Computed values

crystal & symmetry & system & theory & remark & result & measured \\
\hline
CdNiF$_4$ & No. 123 & - & DFT (LDA) & not the ground state & D$_{calc}$ 6.215 g/cm3; nearest-neighbor distance averaged over all atoms 2.167 Å; a-axis length 3.580 Å; cell length c 5.151 Å; average nearest-neighbor distance at the 8-coordinate Ni site 2.147 Å & - \\
wurtzite AlSb & No. 186 & -2.25% strain along the [0001] axis, no transverse cell relaxation & DFT (r2SCAN) & without LO-TO splitting & highest-frequency Γ mode without LO–TO splitting 337 cm⁻¹ & unstrained AlSb (F-43m): highest zone-centre phonon = 319 cm⁻¹ (infrared reststrahlen reflectivity) \\
Hf4ZrNbN6 & P3m1 & - & DFT-PBE & - & electronic density of states near the Fermi level (within about 0.4 eV) 0.329 states/eV per atom & - \\
Ag$_3$CuCo$_2$Sn$_2$ & No. 6 & fixed Ag$_3$CuPd$_2$Sn$_2$ cell & DFT-PBEsol & - & nearest-neighbor distance averaged over all atoms 2.738 Å; average nearest-neighbor distance at the 12-coordinate Co site 2.855 Å & - \\